Computed values

* AgSnCrSe3 in Cmcm: PBEsol+DMFT max. long-lived d moment (PM state) 3.330 Bohr magnetons, largest instantaneous d-shell magnetic moment 3.538 Bohr magnetons
* Hf$_{2}$AlN MAX phase: HSE theoretical E$_{g}$ 0.00 eV
* MoNiP in Pnma, Cr$_{Mo}$ center, site fraction 1/8: LDA (remark: doubtful: the run may have ended in a false, metastable or unconverged electronic or spin state) DOS near E$_{F}$ (about ±0.4 eV) 0.813 states/eV per atom, total magnetization of the cell 0.000 Bohr magnetons, highest spin magnetic moment among all atomic sites 0.000 Bohr magnetons
* stannite CZTSe, Fe$_{Cu}$ center, site fraction 1/10: HSE (remark: doubtful: the moment doesn't fit the electron count, so bands are partly filled on this k-mesh) theoretical largest energy gap near the Fermi level 0.512 eV, theoretical occupied-unoccupied gap 0.000 eV, total magnetization of the cell 3.75 Bohr magnetons, highest spin magnetic moment among all atomic sites 3.488 Bohr magnetons [measured: undoped Cu2ZnSnSe4 (I-4): band gap = 1.0 eV]
* MgRuCoSi in F-43m: vdW-DF-cx DOS near E$_{F}$ (about ±0.2 eV) 0.582 states/eV per atom, mean Fermi speed 4.311 10⁵ m/s
* Ti2NiSi2 in P4/mbm: SCAN theoretical E$_{g}$ 0.00 eV
* Tl2ReCl6 in Fm-3m, Zn substituting for Tl, 1 in 8: LDA (remark: not the ground state; doubtful: it includes the strain energy of another functional's geometry) energy of substitution 2.50 eV
* TaNb3C2N2 in P-6m2, (11-20) surface, 7.5 Å film: optB88-vdW (remark: doubtful: it includes the strain energy of another functional's geometry) E$_{surf}$ 3.25 J m⁻²